* Tl4H3F, ultrathin sheet: HSE03 (remark: doubtful: it includes the strain energy of another functional's geometry) mixing energy relative to isostructural TlF and TlH sheets 0.821 meV/atom
* Mg3SSeTe (space group P3m1), Sb substituting for Mg (next to 1 S and 3 Se), 1 in 12: SCAN (remark: doubtful: it includes the strain energy of another functional's geometry) substitutional energy 4.27 eV
* ZnSnN2 (space group P-6m2), (11-20) surface, 7.3 Å film: PBE WF 4.43 eV; vs experiment: ZnSnN2 (Pna21): work function = 4.04 eV (film, (001) face, UPS)
* Sn2CdBeP4 (space group I-4, no. 82), point defect Ga_Sn (site 1 of 2), 1 out of 8: r2SCAN substitutional energy -0.06 eV
* In2Ru (space group Fddd, no. 70), neutral point defect v_Ru, 24-atom simulation cell, In-rich chemical potentials: PET-OMat-S (machine-learned potential) formation energy E_f 0.79 eV
* TaTiCN (space group R3m, no. 160), (11-20) facet, 6.1-Å-thick slab: PBEsol surface energy per unit area 3.27 J/m²
* beta-AgI (space group P63mc), Te substituting for I, 1 in 18: PBEsol (remark: doubtful) net spin magnetization integrated over the cell 0.160 μ_B, max. atomic spin moment ms 0.027 μ_B
* rucklidgeite (Bi2PbTe4) (space group R-3m, no. 166), ultrathin sheet, 1 layer thick: LDA cleavage energy Ecl 0.30 J/m²
* B1 TaC, (110) facet, 9.4-Å-thick slab: r²SCAN+rVV10 calculated bandgap energy 0.00 eV
* PtPd3As8 (space group R-3, no. 148): HSE06 calculated bandgap energy 0.00 eV
* PbNbS2 (space group P63/mmc, no. 194): SCAN (remark: doubtful) mean density of states in a window of roughly ±0.4 eV centred on EF 0.327 states/eV per atom
* alpha-quartz SiO2 (space group P3121, no. 152), (0001) facet, 12.7-Å-thick slab: HSE06 calculated minimum vertical band gap 5.498 eV; vs experiment: bulk SiO2 (P42/mnm): optical gap = 8.75 eV (single crystal, 290 K, optical absorption threshold)
* NiLaSi (space group I41md, no. 109), neutral point defect v_La, 30-atom cell, chemical potentials of the pure elements: LDA formation energy E_f 4.43 eV
* rutile (TiO2), (001) facet, 7.4-Å-thick slab: PW91 ionization potential (IP) 5.76 eV; vs experiment: ionisation energy = 7.36 eV (single crystal, (001) face, photoelectron spectroscopy)
* Ir2Pt2GeSi3 (space group Pm), As substituting for Si (site 2 of 3), 8.33% As: LDA mean density of states in a window of roughly ±0.4 eV centred on EF 0.189 states/eV per atom
* Mo, (001) film, about 8 Å thick, with Ta for the outermost Mo: r2SCAN calculated bandgap energy 0.00 eV
* bcc Fe, (001) facet, 9.9-Å-thick slab: PBE net magnetic moment μ 2.52 Bohr magnetons per atom
* Al3Ni2Ti (space group P-3m1, no. 164), (10-10) facet, 4.8-Å-thick slab: PBE mean density of states in a window of roughly ±0.2 eV centred on EF 0.893 states/eV per atom
* ScIn3O6 (space group R3): SevenNet-0+D3(BJ) (machine-learned potential) incompressibility 161 GPa
* baddeleyite-type HfO2: LDA calculated largest gap near EF 3.918 eV, calculated occupied-unoccupied gap 3.918 eV; vs experiment: band gap = 5.8 eV (monoclinic)
* HfTi3N4 (space group Cmmm), Bi substituting for Ti (site 1 of 2), 1 in 12: PW91 (remark: doubtful: it includes the strain energy of another functional's geometry) substitutional energy 8.67 eV
* PbBaCs8Br12 (space group R-3, no. 148): PBE ΔEf -1.84 eV/atom
* Al4WTi (space group Fdd2, no. 43): PBEsol density ρ 5.128 g cm⁻³, ⟨dNN⟩ 2.636 Å, unit cell dimension a 5.345 Å, lattice constant b 9.341 Å, unit cell dimension c 17.62 Å, mean interatomic distance between aluminum and its 15 nearest neighbouring atoms 3.254 Å
* SrBaC4N4S4 (space group C2, no. 5): WC harmonic mean of the directional hole effective masses 1.979 m_e